Compound & Symmetry & System & Theory & Remark & Highest zone-center phonon frequency [cm⁻¹] & measured \\
\hline
tetragonal MoNbZr & No. 107 & - & DFT (PBEsol) & without LO-TO splitting & 236 & - \\
Na2ZnO2 & R-3m & on the lattice of Na2NiO2 & SevenNet-0 (machine-learned potential) & without LO-TO splitting & 445 & - \\
monoclinic Al$_2$GaB$_2$N$_5$ & No. 8 & +3.6% shear strain between [001] and [010] & r2SCAN meta-GGA & without LO-TO splitting & 1012 & - \\
trigonal SiGe & No. 156 & at 6 GPa & Tersoff (force field) & without LO-TO splitting & 483 & Si0.5Ge0.5 (diamond-type random alloy, Fd-3m): highest zone-centre phonon = 490 cm⁻¹ (film, 300 K, Raman scattering) \\
orthorhombic Al$_9$WTi$_2$ & No. 69 & - & DFT (PBEsol) & without LO-TO splitting & 392 & - \\
Cd2SeTe & I-42d & at 0.5 GPa & bond-order (force field) & without LO-TO splitting & 225 & - \\
tetragonal Al$_2$In$_2$PAs$_3$ & No. 115 & -1% biaxial strain in the (110) plane & DFT (PBEsol) & without LO-TO splitting & 367 & - \\
TaPd5 & Cmmm & - & HSE06 hybrid DFT & without LO-TO splitting & 217 & - \\
2H-MoTe2 & P63/mmc & - & r2SCAN+rVV10 & without LO-TO splitting & 292 & highest zone-centre phonon = 290 cm⁻¹ (micro-Raman) \\
monoclinic CdAg$_2$SiSTe$_3$ & No. 8 & - & DFT (PBEsol) & without LO-TO splitting & 445 & - \\
tetragonal MoCs$_2$F$_5$ & No. 123 & -1.5% biaxial strain in the (001) plane & r2SCAN meta-GGA & not the ground state; without LO-TO splitting & 507 & - \\
HfAl5 & Cmmm & +2% uniaxial strain along [001], other dimensions held & HSE06 hybrid DFT & without LO-TO splitting & 310 & - \\
rhombohedral ScLuB$_2$O$_6$ & No. 148 & - & DFT (PBEsol) & without LO-TO splitting & 1228 & - \\
monoclinic CaClI & No. 12 & at 1 GPa & r2SCAN+D3(BJ) & without LO-TO splitting & 252 & - \\
rhombohedral Ge$_3$Si$_5$ & No. 160 & - & DFT (PBEsol) & without LO-TO splitting & 486 & - \\
cubic FeCaSrBaS$_6$ & No. 216 & - & DFT (PBEsol) & without LO-TO splitting & 400 & - \\
rhombohedral Sb$_4$S$_3$SeTe$_2$ & No. 160 & - & PET-MAD-S 1.6+D3(BJ) (machine-learned potential) & without LO-TO splitting & 264 & - \\
rhombohedral IrRbS$_2$ & No. 166 & - & PET-MAD-S 1.6 (machine-learned potential) & without LO-TO splitting & 332 & - \\
tetragonal Zr$_2$Y$_2$GeSi & No. 99 & - & DFT (PBEsol) & without LO-TO splitting & 270 & - \\
orthorhombic Sn$_2$CdPbSe$_4$ & No. 47 & +2.25% shear strain between [100] and [010] & N12 & without LO-TO splitting & 140 & - \\
Ca2La4Sn2ON & I4/mmm & - & PET-OMat-S (machine-learned potential) & without LO-TO splitting & 335 & - \\
tetragonal MoWSi$_4$ & No. 129 & - & DFT (PBEsol) & without LO-TO splitting & 440 & - \\
Sc2CrS4 & C2/m & - & DFT (PBEsol) & without LO-TO splitting & 343 & - \\
tetragonal CrNb$_2$ & No. 140 & - & MACE-MPA-0 (machine-learned potential) & without LO-TO splitting & 216 & - \\